NiPdCoFe (Pmmm, No. 47) by LAK → density of states within about 0.2 eV of the Fermi level 0.388 states/eV per atom, mean Fermi velocity 5.799 10⁵ m/s, spin polarisation near the Fermi level -33.60 %, largest spin moment on one atom 3.190 μB
L21 Ni2MnSi by PBE → density of states within about 0.2 eV of the Fermi level 0.682 states/eV per atom, mean Fermi velocity 3.959 10⁵ m/s, spin polarisation near the Fermi level -28.83 %, shear modulus (Hill average) 24.05 GPa, Young's modulus (Hill average) 69.08 GPa, elastic constant C11 184.1 GPa
Ta (Fm-3m, No. 225) by PW91 → density of states within about 0.2 eV of the Fermi level 1.201 states/eV per atom, mean Fermi velocity 5.749 10⁵ m/s
WVSi4 (Cmmm, No. 65), [100] axis strained uniaxially by +0.5% by LDA → density of states within about 0.2 eV of the Fermi level 0.326 states/eV per atom
Pb2Si3C3Sn2 (R3m) by r²SCAN+rVV10 → density of states within about 0.2 eV of the Fermi level 0.211 states/eV per atom
W2Ta (Fmmm, No. 69) by PBEsol → density of states within about 0.2 eV of the Fermi level 0.441 states/eV per atom, mean Fermi velocity 7.833 10⁵ m/s
Sn3Si5 (Cm, No. 8), in the Ge3Si5 lattice by PBEsol (remark: doubtful) → density of states within about 0.2 eV of the Fermi level 0.050 states/eV per atom
TaSe2, ultrathin sheet, both in-plane lattice constants changed by -1.2% by PBE+SOC → density of states within about 0.2 eV of the Fermi level 0.735 states/eV per atom
SiC (Imm2, No. 44) by SCAN → density of states within about 0.2 eV of the Fermi level 0.179 states/eV per atom
hexagonal MoP, [0001] axis strained uniaxially by -2.4% by PBEsol → density of states within about 0.2 eV of the Fermi level 0.406 states/eV per atom, mean Fermi velocity 6.080 10⁵ m/s, energy relative to the unstrained cell 11.02 meV/atom, uniaxial stress, positive in tension -10.26 GPa
NbTaC2 (P4/mmm, No. 123) by WC → density of states within about 0.2 eV of the Fermi level 0.337 states/eV per atom, mean Fermi velocity 8.581 10⁵ m/s
AlNiFeRu (F-43m, No. 216), [111] axis strained uniaxially by +0.8% by PBE → density of states within about 0.2 eV of the Fermi level 0.806 states/eV per atom, mean Fermi velocity 2.367 10⁵ m/s, spin polarisation near the Fermi level -63.85 %, largest spin moment on one atom 2.926 μB, energy relative to the unstrained cell 0.683 meV/atom, uniaxial stress, positive in tension 2.296 GPa
Sn2NiAu (P-6m2, No. 187) by LDA → density of states within about 0.2 eV of the Fermi level 0.432 states/eV per atom
LiRuIn2 (Fm-3m), +4.5% biaxial strain in the (110) plane by r2SCAN → density of states within about 0.2 eV of the Fermi level 0.498 states/eV per atom, mean Fermi velocity 6.410 10⁵ m/s
W2Ti (Cmmm, No. 65), ε_biax = +1.5% in the (001) plane, all other strains zero by PBE → density of states within about 0.2 eV of the Fermi level 1.021 states/eV per atom, energy relative to the unstrained cell 10.77 meV/atom, mean in-plane stress, positive in tension 7.237 GPa
ZnMg2Li (Fm-3m, No. 225) by r2SCAN → density of states within about 0.2 eV of the Fermi level 0.238 states/eV per atom, mean Fermi velocity 11.50 10⁵ m/s
GaAgOTe (R3m, No. 160) by LDA → density of states within about 0.2 eV of the Fermi level 0.296 states/eV per atom
delta-VN, in the TiN lattice by PBEsol → density of states within about 0.2 eV of the Fermi level 0.956 states/eV per atom, mean Fermi velocity 3.960 10⁵ m/s, shear modulus (Hill average) 130.0 GPa, Young's modulus (Hill average) 326.9 GPa, elastic constant C11 420.1 GPa, elastic constant C12 126.1 GPa [expt.: VN (Fm-3m): C12 = 135 GPa (film, line-focus acoustic microscopy); VN (cubic, Fm-3m): C11 = 530 GPa (epitaxial single-crystal film on MgO(001), 1.2 um thick, SAW velocity directional variation); unstrained VN (Fm-3m): shear modulus = 159 GPa (isotropic average); unstrained VN (NaCl type, Fm-3m): Young's modulus = 357 GPa]
rock salt HgS, under 8 GPa pressure by r2SCAN → density of states within about 0.2 eV of the Fermi level 0.407 states/eV per atom, mean Fermi velocity 5.764 10⁵ m/s
Co4SiGe (P-6m2, No. 187) by PW91 → density of states within about 0.2 eV of the Fermi level 0.994 states/eV per atom
Bi4P (I4/mmm, No. 139) by r²SCAN+D3(BJ) → density of states within about 0.2 eV of the Fermi level 0.559 states/eV per atom
Al3Pd2La (P6/mmm, No. 191) by PBEsol → density of states within about 0.2 eV of the Fermi level 0.463 states/eV per atom
Pb2CaLi (F-43m, No. 216), in the LiCaIn2 lattice by r2SCAN → density of states within about 0.2 eV of the Fermi level 0.358 states/eV per atom, mean Fermi velocity 6.508 10⁵ m/s
VZrN2 (P-3m1, No. 164), -4.5% (0001) biaxial strain by PBE → density of states within about 0.2 eV of the Fermi level 0.543 states/eV per atom, mean Fermi velocity 3.831 10⁵ m/s